| Crystal | Symmetry | System | experiment | Method | Remark | Result |
|---|---|---|---|---|---|---|
| SnTiCaSrO6 | Pmmm, #47 | - | - | PBEsol | - | calculated minimum direct band gap 3.071 eV |
| NiTi3Si4 | Pmm2, #25 | at 8 GPa | - | PBE | - | largest Ti–ligand distance in the first coordination shell 2.926 Å; ΔV/V0 -5.602 % |
| Ta3SbO10 | Pm, #6 | - | - | PBE | - | lattice constant a 3.882 Å; b-axis lattice constant 3.877 Å; c 13.15 Å; density ρ 6.921 g/cm³; nearest-neighbor distance averaged over all atoms 1.943 Å; β angle of the conventional unit cell 90.72 ° |
| HfWTi2O8 | Cmmm | -1% uniaxial strain along [100] | - | PET-OMat-S (machine-learned potential) | - | volume per atom 11.5 Å³ per atom |
| NbHf4CrN6 | P-3m1, #164 | under uniaxial strain of +2.4% in the [0001] direction | - | LDA | - | net spin moment 0.16 μB per atom |
| trigonal tellurium | P3121, #152 | +2% biaxial strain parallel to (0001) | unstrained Te (P3221): highest zone-centre phonon = 141 cm⁻¹ (Raman at room temperature) | PBE+D3+SOC | without LO-TO splitting | maximum zone-center phonon frequency (no LO-TO splitting) 131 cm^-1 |
| AlCoIrW | P4mm, #99 | - | - | PBEsol | - | near-Fermi-level density of states (DOS, window half-width ≈ 0.2 eV) 0.418 states/eV per atom; average vF 4.486 10⁵ m/s; direction-averaged Drude plasma frequency 4.531 eV; basal-plane Drude plasma energy ħω_p 4.591 eV; ħω_p,c 4.409 eV; directionally averaged resistivity–mean free path product 14.57 10⁻¹⁶ Ω m² |
| Al3Pt2 | P-3m1, #164 | - | - | PBEsol | - | ρ × λ parallel to the c axis 27.90 10⁻¹⁶ Ω m² |
| Cd2CrO4 | I4/mmm | - | - | revPBE+U | - | near-Fermi-level density of states (DOS, window half-width ≈ 0.2 eV) 0.171 states/eV per atom; spin polarization around the Fermi energy 99.75 %; max. atomic spin moment ms 2.104 μB |
| Cs3NaH4 | Pmmm, #47 | - | - | LDA | without LO-TO splitting | maximum zone-center phonon frequency (no LO-TO splitting) 848 cm^-1 |
| AuMnAs | P4/nmm | - | - | r²SCAN+rVV10 | not the ground state | max. atomic spin moment ms 3.976 μB |
| B1 scandium(III) nitride | - | -1% biaxial strain parallel to (001) | unstrained ScN (Fm-3m): volume = 10.94 Å³/atom (diffraction) | PET-OMat-S (machine-learned potential) | - | volume per atom 11.4 Å³ per atom |